Computed values

AuCu3-type YPt₃ by AM05 → cell volume per atom 16.7 Å3/atom [measured: volume = 16.93 Å³/atom (diffraction)]
trigonal NbZrTaO₆ (No. 156) by SevenNet-0 (machine-learned potential) → cell volume per atom 10.8 Å3/atom
trigonal ordered InTe₀.₂₅Se₀.₅S₀.₂₅ (No. 156) by PBE+D3(BJ) (remark: doubtful) → unit-cell edge length c 16.74 Å
tetragonal ordered Zn₀.₅Hg₀.₅I₂ (No. 115), -1.6% uniaxial strain along [100] by PBE+D3(BJ) → cell volume per atom 37.5 Å3/atom
B2 CoFe (Pm-3m) by DFT (PBEsol) → cell parameter a 2.799 Å, crystal density 8.691 g/cm3, mean nearest-neighbour (NN) spacing 2.424 Å, shortest bond length from Fe to its first coordination sphere 2.424 Å, longest center-to-vertex distance in the Fe coordination polyhedron 2.424 Å [measured: a = 2.856 Å, density = 8.2 g/cm³ (wairauite)]
rhombohedral ordered K₀.₈Na₀.₂Cl (No. 166), +1.2% biaxial strain in the (0001) plane by DFT (PBEsol) → computed electronic band gap 4.73 eV
tetragonal Si₅C₃Ge₂ (No. 119), +2.4% uniaxial strain along [001] by DFT (r2SCAN) → computed electronic band gap 0.00 eV
orthorhombic Nb₇MoN₈ (No. 25), +1.6% biaxial strain in the (010) plane by DFT (PBE) → cell parameter a 3.019 Å, lattice constant b 11.03 Å, unit-cell edge length c 5.227 Å, crystal density 8.187 g/cm3, mean nearest-neighbour (NN) spacing 2.215 Å, shortest bond length from N to its first coordination sphere 2.199 Å
tetragonal RbZn₄As₃ (No. 123), +1.6% uniaxial strain along [110], other dimensions held by hybrid DFT (HSE06) → computed electronic band gap 0.59 eV [measured: unstrained RbZn4As3 (P4/mmm): band gap = 0.58 eV (polycrystal, Arrhenius fit of intrinsic resistivity above 595 K)]
monoclinic ordered MoS₁.₇₅Se₀.₂₅ (No. 6) by PBE+D3(BJ) → computed minimum direct band gap 1.318 eV
monoclinic ordered NaSbTe₀.₅Se₁.₅ (No. 6), -3% biaxial strain in the (001) plane, other dimensions held by DFT (PBEsol) (remark: without LO-TO splitting) → top zone-centre optical mode 204 1/cm
orthorhombic ZrTiVSi₃ (No. 38) by DFT (PBE) → DOS within ~0.2 eV of EF 0.471 states/eV per atom
monoclinic ordered Ta₁.₅Nb₀.₅O₅ (No. 6), at 20 GPa by HSE06@PBE → computed minimum direct band gap 4.615 eV
Cd2SeSO8 (Pm) by DFT (PBE) → computed minimum direct band gap 2.445 eV
rhombohedral CsO₃Cl (No. 160), +0.75% biaxial strain in the (11-20) plane by DFT (PBE) → lowest q = 0 optical phonon frequency ν_opt (minus sign if imaginary) 53.51 1/cm, orientationally averaged electronic relative permittivity εr,∞ 2.361, n_avg (long-wavelength limit, mean over directions) 1.537 [measured: unstrained CsO3Cl (R3m): refractive index = 1.587 (powder, at 589 nm, in the basal plane, grain immersion in white light)]
Mg2CdGe3O6 (Cm) by DFT (PBE) (remark: doubtful: it includes the strain energy of another functional's geometry) → formation energy -1.54 eV/atom
ilmenite-type MnGeO₃ (No. 148) by MS2 → highest spin moment of any atom 4.498 μB [measured: ordered moment = 4.6 μB (for Mn, at 4.2 K, by neutron diffraction, on a powder)]
Sn3P2 (Pn-3m), on the lattice of Zn3P2 by DFT (PBEsol) (remark: doubtful) → DOS within ~0.2 eV of EF 0.349 states/eV per atom
orthorhombic PbPt₂O₃ (No. 65) by MACE-MPA-0 (machine-learned potential) → lowest q = 0 optical phonon frequency ν_opt (minus sign if imaginary) -286.1 1/cm
InBiCr2O6 (R3) by DFT (PBE) → crystal density 7.103 g/cm3, mean nearest-neighbour (NN) spacing 2.060 Å, cell parameter a 5.477 Å, unit-cell edge length c 14.14 Å, average of the 6 shortest interatomic distances from the In site 2.195 Å
trigonal MoSeS (No. 164), -1.6% biaxial strain in the (0001) plane by HSE06@PBE → computed electronic band gap 1.37 eV [measured: MoSeS (P3m1): optical gap = 1.78 eV (film, 1 layer, 0 K, photoluminescence of the neutral exciton)]
rhombohedral ordered MgSe₀.₂₅Te₀.₇₅ (No. 160) by DFT (PBEsol) → cell volume per atom 31.5 Å3/atom
rhombohedral LuSbO₃ (No. 148) by MACE-MPA-0 (machine-learned potential) → formation energy -2.61 eV/atom
WMo2Si6 (C222), -0.75% biaxial strain in the (010) plane by DFT (PBE) → strain energy per atom 2.435 meV/atom, mean biaxial stress (tension positive) -3.815 GPa